Task: estimate the hybrid DFT (HSE06) result for Bi3Sn2Hf3Cs in No. 191.
Answer: calculated band gap 0.0 eV

Task: estimate the DFT (r2SCAN) result for BiAs3O9 in No. 164.
Answer: calculated band gap 3.6 eV

Q: What does hybrid DFT (HSE06) give for Ba2Sr2Be2(CN2)3N2 in P4/mbm?
A: The calculated band gap is 3.4 eV.

Task: estimate the hybrid DFT (HSE06) result for AsS3 in I213.
Answer: calculated band gap 3.1 eV

Q: What does hybrid DFT (HSE06) give for Na3Ge3SbSi2O14 in P321?
A: The calculated band gap is 4.2 eV.

Q: What does r2SCAN+U give for Cu2Ti5O11 in P1?
A: The calculated band gap is 1.4 eV.

Q: What does hybrid DFT (HSE06) give for PdZr7W16O64 in R3?
A: The calculated band gap is 3.4 eV.

Task: estimate the r2SCAN+rVV10 result for Cd2Ti in No. 12.
Answer: calculated band gap 0.0 eV

Task: estimate the hybrid DFT (HSE06) result for K6MgTa2P6O24 in No. 143.
Answer: calculated band gap 5.3 eV

Q: What does hybrid DFT (HSE06) give for K2H6C3(HCO3)2 in No. 15?
A: The calculated band gap is 6.9 eV.

Q: What does G0W0 with spin-orbit coupling give for AlGaBeSbAsTe in No. 156?
A: The calculated band gap is 1.2 eV.

Task: estimate the r2SCAN+rVV10 result for Bi6ThTcO32N8 in No. 8.
Answer: calculated band gap 1.4 eV

Task: estimate the DFT (r2SCAN) result for RuAg23LiSb7O32 in No. 5.
Answer: calculated band gap 0.3 eV

Task: estimate the DD-r2SCANH with spin-orbit coupling result for Ga4BN5 in No. 115.
Answer: calculated band gap 3.9 eV

Task: estimate the hybrid DFT (HSE06) result for Ga11ScCu8Rb4O24 in No. 10.
Answer: calculated band gap 2.6 eV

Q: What does r2SCAN+rVV10 give for SnCaN2 in No. 166?
A: The calculated band gap is 2.2 eV.
Experiment gives it a band gap of 2.3 eV (UV-vis diffuse reflectance).